Calculated properties

Within PET-OMAD-S (machine-learned potential), neutral antisite silicon on the germanium sublattice in Pt4GeSi [Cmmm] (24-atom cell, μi = μi(pure element)) is found to have a formation enthalpy of -1.07 eV. CoFeCrScO6 [R3] was studied in DFT-HSE06, where its calculated VBM–CBM gap equals 3.09 eV. Within vdW-DF-C09, Pb3SnSe2Te2(100) [C2/m] (t_film = 21.6 Å) is found to have a CBM depth below vacuum of 3.60 eV. SnZnO3(100) [C2/m] (t_film = 12.6 Å) was studied in PBE+D3, where its surface energy per unit area equals 0.97 J/m^2. When bulk PtCs2Br6 (Fm-3m) is measured, the optical gap is 1.88 eV (powder). vacancy-ordered double perovskite PtCs2Br6(110) (t_film = 3.8 Å) was studied in HSE06@PBE, where its calculated direct band gap equals 2.970 eV. NaK2Sb [P63mc] was studied in DFT-r2SCAN (remark: doubtful: the cell and its end members may not have kept one structure), where its mixing enthalpy with respect to P63/mmc Na3Sb and P63/mmc K3Sb equals 47.16 meV per atom. The (0001) surface of Li2MnO2 [P-3m1] (10.5 Å film) was studied in DFT-PBEsol, where its ⟨dNN⟩ equals 1.993 angstrom, its extent of the slab's atomic coordinates along the surface normal equals 9.049 angstrom and its shortest interatomic distance equals 1.933 angstrom. Within DFT-r2SCAN, sulfur at the antimony position in gamma-AgMgSb (sublattice concentration 1/8) is found to have a cell parameter a of 6.482 angstrom, an average nearest-neighbor distance at the 4-coordinate dopant site of 2.800 angstrom and a per-atom volume change ΔV/V0 of -1.135 %. CuP2(110) [P21/c] (t_film = 10.6 Å) was studied in DFT-r2SCAN, where its vacuum work function equals 4.75 eV. Neutral lithium at an interstitial site in rutile GeO2 (24-atom cell, O-rich growth conditions) was studied in SevenNet-l3i5 (machine-learned potential), where its formation enthalpy equals -0.42 eV. In experiments on RbTcO4 (I41/a), the volume is 18.70 Å³/atom (diffraction). Within revPBE, scheelite-type RbTcO4 [I41/a] is found to have an average volume per atom of 22.2 A^3/atom. Zirconium at the lithium position in Mg7Li [P-6m2] (dopant: Zr, 25%) was studied in DFT-r2SCAN, where its cell parameter a equals 6.354 angstrom, its lattice parameter c equals 5.093 angstrom, its average nearest-neighbor distance at the 12-coordinate dopant site equals 3.147 angstrom and its per-atom volume change ΔV/V0 equals 0.734 %.